Computed values

magnesium scandium sulfide (MgSc2S4) (C2/m) (ISPIN = 1) was studied in r²SCAN+rVV10, where its volume equals 20.3 Å³/atom. In experiments on MgSc2S4 (Fd-3m), the volume is 21.43 Å³/atom (diffraction).
Within r²SCAN+U, Cu2FeCrO4 (P2/m) is found to have a volume of 11.2 Å³/atom.
Within r²SCAN+U, K11Co13O24 (P1) is found to have a volume of 14.7 Å³/atom.
Within r2SCAN, Y2CrNiSi4 (Pmmn) is found to have a volume of 16.9 Å³/atom.
Within r2SCAN, Cr3Sb (Pm-3n) is found to have a volume of 17.1 Å³/atom.
Within r²SCAN+rVV10, NiSb2Te5 (P3) is found to have a volume of 29.9 Å³/atom.
Within r²SCANh, cubic CaTiO3 (Pm-3m) is found to have a volume of 11.3 Å³/atom. Experiment gives CaTiO3 (Pnma) a volume of 11.17 Å³/atom (diffraction).
Ir2WTe6 (R3m) was studied in r²SCAN+rVV10, where its volume equals 25.1 Å³/atom.
Within r2SCAN, Sr13La6O19 (R-3) is found to have a volume of 17.1 Å³/atom.
Within r²SCAN+U, Ni2InAlO5 (C2) is found to have a volume of 10.4 Å³/atom.
Within r2SCAN, As2O5 (P41212) is found to have a volume of 12.3 Å³/atom. In experiments on As2O5 (P212121), the volume is 12.07 Å³/atom (diffraction).
Within r2SCAN, Ba2WO3N (Immm) is found to have a volume of 15.6 Å³/atom.
Within r²SCAN+rVV10, ScAlP (Cmcm) is found to have a volume of 16.4 Å³/atom.
calcium zirconium borate (CaZr(BO3)2) (R-3) was studied in r2SCAN, where its volume equals 11.3 Å³/atom.
Within r2SCAN, NiGe3 (P-3m1) (ISPIN = 1) is found to have a volume of 17.4 Å³/atom.
Within r²SCAN+U, InVO3 (P4mm) is found to have a volume of 13.0 Å³/atom.